{"compound": "intermetallic MnGa2Sn6", "space_group": "P-62m", "method": "HSE12", "remark": "not the ground state", "V/N [Å^3/atom]": 24.2}
{"compound": "intermetallic Co3NiCu8", "space_group": "P-3m1", "method": "DFT (r2SCAN)", "ΔE_f [eV per atom]": 0.08}
{"compound": "MnPd2PtO6 (manganese palladium platinum oxide)", "space_group": "Cmmm", "method": "vdW-DF2", "average DOS within approximately ±0.2 eV of the Fermi level [states/eV per atom]": 0.432, "spin polarization near the Fermi level [%]": -39.93, "maximum site-projected spin moment [Bohr magnetons]": 3.815}
{"compound": "TiGe2", "space_group": "I4/mmm", "method": "MS2", "average DOS within approximately ±0.2 eV of the Fermi level [states/eV per atom]": 0.906, "⟨v_F⟩ [10⁵ m/s]": 4.363}
{"compound": "TiIrP (titanium iridium phosphide)", "space_group": "F-43m", "method": "DFT (r2SCAN)", "remark": "without LO-TO splitting", "highest phonon wavenumber at q = 0 (without LO–TO splitting) [cm^-1]": 294}
{"compound": "delafossite copper indium oxide", "system": "+1.2% shear strain between [11-20] and [1-100]", "method": "PET-MAD-S 1.6 (machine-learned potential)", "lowest optical phonon frequency at Γ (imaginary shown as negative) [cm^-1]": 123.5}
{"compound": "Ba2AuP (barium gold phosphide)", "space_group": "Fm-3m", "method": "DFT (PBEsol)", "directionally averaged hole effective mass (harmonic mean) [m_0]": 0.223, "Hill-averaged shear modulus G_H [GPa]": 25.07, "E_VRH [GPa]": 63.23, "elastic tensor component C11 [GPa]": 84.63, "elastic tensor component C12 [GPa]": 23.91}
{"compound": "Si5Ge3Sn2", "space_group": "R3m", "method": "DFT (PBEsol)", "V/N [Å^3/atom]": 23.5}
{"compound": "HfSi2GeO8", "space_group": "Cmm2", "method": "mBJ", "electron effective mass m* [m_0]": 0.47}
{"compound": "PbO2 (plumbic oxide)", "space_group": "I41/amd", "system": "-3% biaxial strain in the (100) plane", "method": "DFT-LDA", "energy relative to the unstrained structure [meV/atom]": 20.59, "average in-plane stress (tensile positive) [GPa]": -7.742}
{"compound": "intermetallic LaPd2Al", "space_group": "Pmmn", "method": "HSE12s+SOC", "remark": "doubtful", "average DOS within approximately ±0.2 eV of the Fermi level [states/eV per atom]": 0.458}
{"compound": "Ga2Al5P4Sb3", "space_group": "R3m", "method": "DFT (r2SCAN)", "lowest optical phonon frequency at Γ (imaginary shown as negative) [cm^-1]": 36.44, "average lattice thermal conductivity at room temperature [W/m-K]": 19.67, "κ_L perpendicular to c at room temperature [W/m-K]": 24.46, "c-axis lattice thermal conductivity at room temperature [W/m-K]": 10.10, "isotopically pure lattice thermal conductivity κ_pure at room temperature, averaged over x, y and z [W/m-K]": 19.98}
{"compound": "Ba2CuNiO4", "space_group": "C2/m", "system": "-3% biaxial strain in the (001) plane, other dimensions held", "method": "DFT (r2SCAN)", "magnetic moment per atom [μB/atom]": 0.12}
{"compound": "CaCdOTe", "space_group": "P63mc", "method": "DFT (PBEsol)", "electron effective mass m* [m_0]": 0.15}
{"compound": "YScSe2 (yttrium scandium selenide)", "space_group": "R-3m", "method": "HISS", "computed bandgap energy [eV]": 0.00}
{"compound": "open-framework elemental silicon (Si24)", "space_group": "Cmcm", "system": "-0.5% biaxial strain in the (010) plane", "method": "GFN1-xTB (tight binding)", "computed smallest direct gap [eV]": 0.546, "measured": "unstrained Si (Cmcm): smallest direct gap = 1.51 eV (single crystal, optical absorption)"}